Within DFT-LDA, a neutral vacancy on the Sc sublattice (V_Sc) (site 2 of 2) in ordered Sc0.4In0.6N (space group R3m, #160) (30-atom supercell, elemental reference states) (remark: doubtful: it includes the strain energy of another functional's geometry) is found to have a defect formation enthalpy ΔHf of 10.57 eV.

Within r²SCAN, a neutral Cu-on-Au antisite defect (Cu_Au) (next to 10 Au and 2 Cu) in Au8Cu (space group I4/mmm, #139) (periodic cell with 27 atoms) is found to have a mean radial shift ⟨Δr⟩ of the defect's first neighbours (negative if inward) of -0.052 Å and a largest displacement magnitude among host-lattice atoms of 0.151 Å.

Substitutional Br on the S site (Br_S) (site 3 of 6) in ordered SnS1.5Te0.5 (space group P3m1, #156) (1 out of 18) was studied in r²SCAN+D3(BJ), where its D(E) averaged from about 0.4 eV below to about 0.4 eV above EF equals 0.277 states/eV per atom.

Within GGA-PBEsol, a neutral vacancy on the Pd sublattice (V_Pd) in Ba4Pd3 (space group I-43d, #220) (28-site supercell, μ_Ba at the Ba-rich limit) is found to have a defect formation enthalpy ΔHf of -0.24 eV.

Within r²SCAN, RuAl3 (space group P42/mnm) (remark: doubtful: two programs disagree under PBEsol) is found to have a refractive index at a wavelength of 589 nm of 4.329 and an imaginary refractive index (589 nm) of 1.555.

Within vdW-DF, a neutral vacancy on the Se sublattice (V_Se) (site 1 of 5) in NbW3Se5Te3 (space group P3m1, #156) (36-atom supercell, elemental reference states) (remark: doubtful: it includes the strain energy of another functional's geometry) is found to have a defect formation enthalpy ΔHf of 2.79 eV.

Within HSE, Ag2GaAl4 (11-20) (space group R-3m, #166) (t_film = 6.0 Å) is found to have a D(E) averaged from about 0.2 eV below to about 0.2 eV above EF of 0.250 states/eV per atom.

The (010) surface of Cd3Zn2SeTe4 (space group Imm2) (8.8 Å film) was studied in HISS, where its computed band-gap energy equals 2.39 eV.

WSnS2Se2 (space group P-6m2, #187) was studied in BEEF-vdW (remark: doubtful: it relaxed to a cell whose proportions differ from the given one's by over 8%), where its D(E) averaged from about 0.4 eV below to about 0.4 eV above EF equals 0.358 states/eV per atom.

Within GGA-PBEsol, orthorhombic InS (space group Pnnm) is found to have an a-axis length of 4.367 Å, a unit-cell parameter b of 10.70 Å and a length of lattice vector c of 3.949 Å. As measured, InS (Pnnm) has a = 4.451, b = 10.65, c = 3.946 Å (orthorhombic, single crystal, 275 K, single-crystal X-ray diffraction, on the paper's own axes).

Within r²SCAN, NiAgCu2Al6 (11-20) (space group P3m1, #156) (t_film = 4.1 Å) is found to have a D(E) averaged from about 0.2 eV below to about 0.2 eV above EF of 0.328 states/eV per atom.

RbKAuSb (space group Ama2, #40) was studied in r²SCAN, where its a-axis length equals 6.784 Å, its unit-cell parameter b equals 7.880 Å and its length of lattice vector c equals 10.79 Å.

dicesium cerium hexachloride (space group P-3m1, #164) was studied in GGA-PBEsol, where its mean atomic volume equals 31.9 Å3/atom. When it is measured, the volume is 32.48 Å³/atom (diffraction).

Within GGA-PBEsol, a (110) thin film of MgScRhPd (thickness t ≈ 11 Å) is found to have a D(E) averaged from about 0.2 eV below to about 0.2 eV above EF of 0.502 states/eV per atom.

Within mBEEF, the (110) surface of Ti2TaSn (space group P4/mmm) (7.2 Å film) is found to have an electron work function of 4.51 eV.

Within WC, substitutional Mn on the Co site (Mn_Co) in L10 CoPt (space group P4/mmm, #123) (x_Mn = 25%) is found to have a D(E) averaged from about 0.4 eV below to about 0.4 eV above EF of 1.098 states/eV per atom, a DOS spin polarization near EF of -36.89 %, a net spin magnetic moment per cell of 10.38 Bohr magnetons and a maximum local spin moment of 3.345 Bohr magnetons.

Sr2Pt2Sn (space group C2/c, #15) was studied in GGA-PBEsol, where its bulk modulus B0 equals 72 GPa.

A neutral Au vacancy in Ba3SrAu4 (space group Im-3m) (32-atom cell) was studied in GGA-PBEsol, where its D(E) averaged from about 0.4 eV below to about 0.4 eV above EF equals 0.707 states/eV per atom.

The (101) surface of Ti4RhPd (space group P4/mmm) (11.6 Å film) was studied in PET-MAD-S 1.6 (machine-learned potential), where its specific surface energy equals 2.35 J/m^2.

NiAs-type cobalt monoantimonide (11-20) (t_film = 9.6 Å) was studied in TM (remark: doubtful: it includes the strain energy of another functional's geometry), where its specific surface energy equals 1.78 J/m^2.

Within PET-MAD-S 1.6 (machine-learned potential), a neutral vacancy on the Ca sublattice (V_Ca) in Ca2Pd4Ga3Sb (space group P-4m2, #115) (30-atom supercell, elemental reference states) is found to have a defect formation enthalpy ΔHf of 3.44 eV.

Within GGA-PBEsol, TiCoNi2Si2 (space group P21/m, #11) is found to have a mean atomic volume of 11.7 Å3/atom.

MoRh3Al2 (space group P4/mmm, #123) was studied in HSE (remark: doubtful: it includes the strain energy of another functional's geometry), where its heat of formation equals -0.95 eV per atom.

Within rev-vdW-DF2, a neutral vacancy on the Ir sublattice (V_Ir) in HfIr4Al3 (space group P4/mmm, #123) (32-atom supercell, elemental reference states) (remark: doubtful: it includes the strain energy of another functional's geometry) is found to have a defect formation enthalpy ΔHf of 1.95 eV.